Compound  Symmetry  Case  Theory  Remark  Result  experiment
HfVSe4  P21/c  -  r2SCAN  -  computed band-gap energy 0.00 eV  -
B20-type MnGe  -  -  r2SCAN  -  max. atomic spin moment ms 2.731 μ_B  ordered moment = 1.81 μB (B20, for Mn, neutron powder diffraction)
MgGaScO₄  #160  -  revTPSS  -  computed smallest direct gap 3.140 eV  -
Cu₅Mn (001) surface  #10  12.7 Å film  PBEsol  -  magnetic moment 0.63 μB/atom  -
GaSe  -  two-dimensional crystal  LDA  -  ionization energy 5.38 eV  -
InN  -  slab model of the (10-10) surface, about 12 Å thick  LDA  -  conduction band minimum below the vacuum level 5.25 eV  -
defect chalcopyrite In₂CdTe₄  #82  antimony-on-cadmium substitution (Sb_Cd), 1 in 5  r2SCAN  -  lattice parameter along the a axis 6.364 Å; lattice parameter c 12.73 Å; average of the 4 shortest interatomic distances from the doping site 3.014 Å; lattice volume change on a per-atom basis 1.208 %  -
Al₂RhLi (110) surface  #225  6.4 Å film  PBEsol  -  near-Fermi-level density of states (DOS, window half-width ≈ 0.2 eV) 0.469 states/eV per atom  -
AlGaO₃  #155  zirconium-on-aluminum substitution (Zr_Al), 1 in 8  PBEsol  -  lattice parameter along the a axis 4.968 Å; lattice parameter c 13.37 Å; average of the 6 shortest interatomic distances from the doping site 2.091 Å; lattice volume change on a per-atom basis 4.284 %  -
NbSe2  P63/mmc  neutral Se vacancy (site 2 of 2), 36-atom cell, Nb-rich  PBE+D3(BJ)  -  defect formation enthalpy ΔHf 1.54 eV  -
GaCsS₂-mC16  -  -  HSE06@PBE  -  computed band-gap energy 4.04 eV  -
rhombohedral GeTe (11-20) surface  -  4.2 Å film  PBE0@PBE  -  computed smallest direct gap 1.600 eV  -
SnSi₂  #156  neutral silicon self-interstitial (Siᵢ), 24-atom cell, Sn-rich  PET-MAD-S 1.6 (machine-learned potential)  -  defect formation enthalpy ΔHf 3.11 eV  -
Ni₃CoH₄  #221  -  vdW-DF-cx  doubtful: it includes the strain energy of another functional's geometry  E_mix (ref. NiH and CoH, both Fm-3m) 28.79 meV/atom  -
VTiSi₄ (001) surface  #13  6.1 Å film  PBE  -  near-Fermi-level density of states (DOS, window half-width ≈ 0.2 eV) 0.642 states/eV per atom; spin polarisation near the Fermi level 14.26 %; max. atomic spin moment ms 1.093 μ_B  -
ZnMg₅O₆  #12  fluorine-on-oxygen substitution (F_O) (next to 4 Mg and 2 Zn), 1 in 12  PBE0  doubtful  M_tot per cell 0.000 μ_B; max. atomic spin moment ms 0.000 μ_B  -
ordered PdTe₀.₅Se₁.₅  #4  -  PBEsol  -  average volume per atom 20.4 Å3/atom  -
PdPtSn8  C222  -  PET-OMAD-S (machine-learned potential)  -  heat of formation -0.31 eV/atom  -
TlLi₃Te₃  #221  magnesium-on-thallium substitution (Mg_Tl), 1 in 8  PBE  doubtful  substitution energy -1.19 eV  -
Ga₆WZr  #12  germanium-on-gallium substitution (Ge_Ga) (next to 8 Ga, 3 W and 1 Zr), 16.7% Ge  PBE  -  lattice parameter along the a axis 9.518 Å; cell parameter along the b axis 4.046 Å; lattice parameter c 7.545 Å; average of the 12 shortest interatomic distances from the doping site 2.865 Å; lattice volume change on a per-atom basis 1.466 %  -
Al₄B₄N₄AsP₃  #187  -  MACE-MPA-0+D3(BJ) (machine-learned potential)  doubtful: it relaxed to a cell whose proportions differ from the given one's by over 8%  C44 16.95 GPa; maximum phonon frequency at Γ (simulation cell) 823.0 cm^-1; E_mix (ref. AlBNAs and AlBNP, both P-6m2) -0.779 meV/atom  -
CoAuSi2  Pmc21  -  PBE  -  near-Fermi-level density of states (DOS, window half-width ≈ 0.2 eV) 0.335 states/eV per atom  -
Sc₂InAlO₆  #146  -  SCAN  doubtful: it includes the strain energy of another functional's geometry  E_mix (ref. InScO₃ and AlScO₃, both R32) -7.086 meV/atom  -
AsI₃  #162  two-dimensional crystal, 2 layers  HSE06+D3(BJ)  -  computed band-gap energy 2.71 eV  bulk AsI3 (R-3): band gap = 2.54 eV (single crystal, linear extrapolation to 0 K)
SnPtS4  P2/m  sheet, 3 layers  r2SCAN+rVV10+SOC  -  ionization energy 6.24 eV  -
HfSi3O8  P2/m  N substituting for O (site 2 of 4), 6.25% N  PBE  -  M_tot per cell 0.979 μ_B  -
ZnSnO3  C2/m  (001) surface, 11.8 Å film  PBE+D3(BJ)  -  conduction band minimum below the vacuum level 5.88 eV  -
AlAgSe₂  #24  cadmium-on-silver substitution (Cd_Ag), under -1.5% of biaxial strain in the (100) plane, 1 in 8  PET-MAD-S 1.6 (machine-learned potential)  -  substitution energy -0.22 eV  -
Sn₂ZnMgO₆  #146  neutral zinc antisite on the tin site (Zn_Sn) (site 2 of 2), 40-atom cell, from the pure elements  LDA  -  defect formation enthalpy ΔHf 4.51 eV  -
Re₃S₄Cl  #2  -  PET-MAD-S 1.6+D3(BJ) (machine-learned potential)  -  compression modulus 33 GPa  -
Co₇Hf₄Ge₆  #229  -  PBEsol  -  near-Fermi-level density of states (DOS, window half-width ≈ 0.4 eV) 0.452 states/eV per atom  -
ScCl3  R-3  -  HSE06  -  computed smallest direct gap 5.396 eV  -